Simulation summary

Q: What does HSE06@PBE give for SnSe<sub>2</sub> [Ibam] (+1.5% uniaxial strain parallel to [100])?
A: The calculated band gap is 2.2 eV.
Experimentally, unstrained SnSe2 (P-3m1) has a band gap of 1.23 eV (piezoreflectance and absorption).

Task: estimate the MACE-MPA-0 (machine-learned potential) result for Hf<sub>3</sub>Zr<sub>2</sub>CN<sub>4</sub> [R3m].
Answer: bulk modulus 263 GPa

Q: What does LDA give for Ga<sub>2</sub>PCl [R-3m]?
A: The calculated band gap is 0.0 eV.

Q: What does PET-OMAD-S (machine-learned potential) give for Hf<sub>4</sub>ZrN<sub>5</sub> [Immm] (biaxial ε<sub>∥</sub> = +1.5%, (001) plane)?
A: The elastic strain energy is 8.117 meV per atom and the avg. in-plane stress (+ = tension) is 7.214 GPa.

Q: What does vdW-DF-cx give for RuCoGeSi [Pmn2<sub>1</sub>]?
A: The near-Fermi-level density of states (DOS, window half-width ≈ 0.2 eV) is 0.609 states/eV per atom, the DOS spin polarization near E<sub>F</sub> is -10.28 % and the largest on-site spin moment is 0.406 μB.

Q: What does r2SCAN give for Cd<sub>2</sub>Mn<sub>2</sub>Ta<sub>2</sub>O<sub>9</sub> [P-3c1]?
A: The calculated gap between occupied and unoccupied bands at the sampled k-points (may overestimate the band gap, reported as 0 below 0.1 eV) is 2.10 eV.

Q: What does rSCAN give for CsCl-type PdAl?
A: The mean atomic volume is 14 Å3/atom.

Q: What does GFN1-xTB (tight binding) give for hexagonal BN (uniaxial [11-20] strain of +2%, laterally clamped) (remark: doubtful)?
A: The orientationally averaged effective hole mass (harmonic average) is 1.276 m0.

Q: What does PBE give for Ni<sub>3</sub>O<sub>2</sub>F<sub>4</sub> [Pmn2<sub>1</sub>] (remark: not the ground state)?
A: The D<sub>calc</sub> is 5.027 g/cm³, the mean nearest-neighbor separation is 1.927 Å, the lattice constant a is 9.022 Å, the b lattice parameter is 4.653 Å, the c-axis lattice parameter is 4.471 Å and the avg. NN distance at the Ni site (6 neighbors) is 1.976 Å.

Q: What does r2SCAN give for Ag<sub>2</sub>FeAlF<sub>7</sub> [Imma]?
A: The largest on-site spin moment is 3.740 μB.

Q: What does rVV10 give for ScBN<sub>2</sub> [Pmma]?
A: The D<sub>calc</sub> is 3.350 g/cm³, the mean nearest-neighbor separation is 1.616 Å, the lattice constant a is 4.993 Å, the b lattice parameter is 2.858 Å, the c-axis lattice parameter is 5.819 Å and the avg. NN distance at the Sc site (3 neighbors) is 2.052 Å.

Task: estimate the optB86b-vdW result for tetragonal BaTiO<sub>3</sub> [P4mm].
Answer: electron effective mass m* 0.63 m0
As measured, BaTiO3 (P4mm) has an electron mass of 6.5 m_e.

Task: estimate the LDA result for CdMgSSe [Pmm2].
Answer: electron effective mass m* 0.15 m0

Q: What does PBE+SOC give for Na<sub>2</sub>H<sub>2</sub>SbCl [Pm] (at 4 GPa)?
A: The calculated E<sub>g</sub>^dir is 0.923 eV.

Task: estimate the HSE03 result for Mg<sub>3</sub>CdZn<sub>2</sub>O<sub>6</sub> [P3m1].
Answer: calculated band gap 2.1 eV

Q: What does SevenNet-l3i5 (machine-learned potential) give for CrTiN<sub>2</sub> [P4/mmm]?
A: The bulk modulus is 218 GPa.